{"compound": "ice VIII (H2O)", "method": "r²SCAN", "volume [Å³ per atom]": 6.3, "experimental value": "volume = 6.20 Å³/atom (diffraction)"}
{"compound": "Tb2Ni2Al", "space_group": "Immm", "method": "r²SCAN", "volume [Å³ per atom]": 18.6}
{"compound": "TiOBr2", "space_group": "Imm2", "method": "r2SCAN+rVV10", "volume [Å³ per atom]": 21.9}
{"compound": "orthorhombic HgO", "method": "r²SCAN", "volume [Å³ per atom]": 16.7, "experimental value": "volume = 16.07 Å³/atom (diffraction)"}
{"compound": "SrNi4Ga2", "space_group": "P42/mnm", "method": "r²SCAN", "volume [Å³ per atom]": 14.8}
{"compound": "Zr2Al6H", "space_group": "P4/mmm", "method": "r²SCAN", "volume [Å³ per atom]": 15.4}
{"compound": "Sc6Pt2Be", "space_group": "P-62m", "method": "r²SCAN", "volume [Å³ per atom]": 20.3}
{"compound": "Y2Al3C3N", "space_group": "P-6m2", "method": "r²SCAN", "volume [Å³ per atom]": 13.1}
{"compound": "CaCd2TeO6", "space_group": "Pc", "method": "r²SCAN", "volume [Å³ per atom]": 12.7}
{"compound": "Sb2S3", "space_group": "P-3m1", "method": "PBE", "volume [Å³ per atom]": 27.7, "experimental value": "Sb2S3 (Pnma): volume = 24.30 Å³/atom (diffraction)"}
{"compound": "SrYPd2", "space_group": "P4/mmm", "method": "r²SCAN", "volume [Å³ per atom]": 23.4}
{"compound": "BaLa3Sb2", "space_group": "P4/nmm", "method": "PBE", "volume [Å³ per atom]": 35.6}
{"compound": "NaLuO2", "space_group": "P63mc", "method": "r²SCAN", "volume [Å³ per atom]": 13.3}
{"compound": "B2 LaMg", "method": "PBE", "volume [Å³ per atom]": 31.2, "experimental value": "volume = 31.29 Å³/atom (diffraction)"}
{"compound": "Sn(SO3)(SO4)", "space_group": "P3", "method": "r²SCAN", "volume [Å³ per atom]": 14.3}
{"compound": "Pd2ZrAl", "space_group": "R-3m", "system": "spin-restricted", "method": "r²SCAN", "volume [Å³ per atom]": 16.9}
{"compound": "CaSbO2I", "space_group": "Cmcm", "method": "r²SCAN", "volume [Å³ per atom]": 20.6}
{"compound": "YAcF6", "space_group": "P-6", "method": "r²SCAN", "volume [Å³ per atom]": 15.9}
{"compound": "GaZrSe", "space_group": "I4/mmm", "method": "r2SCAN+rVV10", "volume [Å³ per atom]": 19.0}
{"compound": "LiLu2Ir", "space_group": "Fm-3m", "method": "r²SCAN", "volume [Å³ per atom]": 19.3}
{"compound": "ScCoSb", "space_group": "F-43m", "method": "r²SCAN", "volume [Å³ per atom]": 18.9}
{"compound": "Ba2CuO2I", "space_group": "Pmmn", "method": "r²SCAN", "volume [Å³ per atom]": 29.9, "experimental value": "Ba2CuO2I (P21/m): volume = 28.10 Å³/atom (diffraction)"}
{"compound": "PbZrO3", "space_group": "Pbam", "method": "r²SCAN", "volume [Å³ per atom]": 14.4, "experimental value": "volume = 14.27 Å³/atom (100 K, diffraction)"}
{"compound": "ThUGaAl3", "space_group": "R3m", "method": "PBE", "volume [Å³ per atom]": 20.5}
{"compound": "orthorhombic NaOH", "method": "r2SCAN+rVV10", "volume [Å³ per atom]": 10.1, "experimental value": "NaOH (P21/m): volume = 10.98 Å³/atom (diffraction)"}
{"compound": "LiPbIO6", "space_group": "P312", "method": "r2SCAN+rVV10", "volume [Å³ per atom]": 12.8}
{"compound": "TlTaS3", "space_group": "Pnma", "method": "r2SCAN+rVV10", "volume [Å³ per atom]": 23.0, "experimental value": "volume = 22.97 Å³/atom (diffraction)"}
{"compound": "SrPt2Ge2", "space_group": "I4/mmm", "method": "PBE", "volume [Å³ per atom]": 20.7}
{"compound": "PdTe2", "space_group": "P-3m1", "method": "vdW-DF-cx", "volume [Å³ per atom]": 24.1, "experimental value": "volume = 23.90 Å³/atom (113 K, diffraction)"}
{"compound": "Th2Ir4B4C2H", "space_group": "C2", "system": "no spin", "method": "r²SCAN", "volume [Å³ per atom]": 12.2}
{"compound": "LiLuO2", "space_group": "I41/amd", "method": "r²SCAN", "volume [Å³ per atom]": 11.8}
{"compound": "Rh4Pt2P", "space_group": "P4/mmm", "method": "r²SCAN", "volume [Å³ per atom]": 14.3}